Simulation summary

Formula, Space group, System, Theory, Remark, Result, experimental value
Ta3NbC4, I4/mmm, -, GGA-PBEsol, -, volume 11.0 Å³ per atom, -
trigonal Hf₂TiCN₂, "P3m1, No. 156", -, PET-OMat-S (machine-learned potential), -, elastic constant C44 170.9 GPa; Poisson's ratio (Hill average) 0.225; longitudinal speed of sound in a polycrystal 6.455 km/s; transverse speed of sound in a polycrystal 3.847 km/s; elastic Debye temperature 564.9 K, -
hexagonal NbB₂, -, -, GGA-PBEsol, -, formation energy -0.79 eV per atom, formation enthalpy = -60 kcal/mol (298 K)
D022 VAl3, I4/mmm, +2% biaxial strain in the (001) plane, GGA-PBEsol, -, volume 14.9 Å³ per atom, -
rhombohedral KLaS₂, "R-3m, No. 166", 4.5 GPa, GGA-PBEsol, -, change in volume -8.730 %, -
beta-LiAl, "Fd-3m, No. 227", uniaxial strain ε = +3% along [111], PET-OMat-S (machine-learned potential), -, volume 16.3 Å³ per atom, -
silver subfluoride (Ag2F), P-3m1, -1% uniaxial strain along [1-100], MACE-MPA-0 (machine-learned potential), without LO-TO splitting, highest zone-center phonon 246 cm⁻¹, -
trigonal Hf₂VCN₂, "P3m1, No. 156", -, PET-MAD-S 1.6 (machine-learned potential), -, shear modulus (Hill average) 152.3 GPa; Young's modulus (Hill average) 373.5 GPa; elastic constant C11 434.5 GPa; elastic constant C12 142.6 GPa; elastic constant C13 130.5 GPa; elastic constant C33 377.3 GPa, -
rock-salt TaC, "Fm-3m, No. 225", 15 GPa, GGA-PBE, -, "density of states within about 0.2 eV of the Fermi level 0.306 states/eV per atom; mean Fermi velocity 9.758 10⁵ m/s; Drude plasma energy (mean over directions) 8.390 eV; resistivity times mean free path, ρλ (mean over directions) 6.875 10⁻¹⁶ Ω m²", TaC (Fm-3m) at ambient pressure: plasma energy = 7.9 eV (fit to optical phase data)
β-CoAl, -, -, r²SCAN, -, "density of states within about 0.2 eV of the Fermi level 0.362 states/eV per atom; mean Fermi velocity 3.212 10⁵ m/s; Drude plasma energy (mean over directions) 3.802 eV; resistivity times mean free path, ρλ (mean over directions) 19.63 10⁻¹⁶ Ω m²", -
trigonal Ta₃WC₂, "P3m1, No. 156", -, r²SCAN, without LO-TO splitting, highest zone-center phonon 662 cm⁻¹, -
cubic Sc₃In, -, -, GGA-PBEsol, -, "density of states within about 0.2 eV of the Fermi level 1.774 states/eV per atom; mean Fermi velocity 1.811 10⁵ m/s; Drude plasma energy (mean over directions) 3.178 eV; resistivity times mean free path, ρλ (mean over directions) 11.50 10⁻¹⁶ Ω m²", -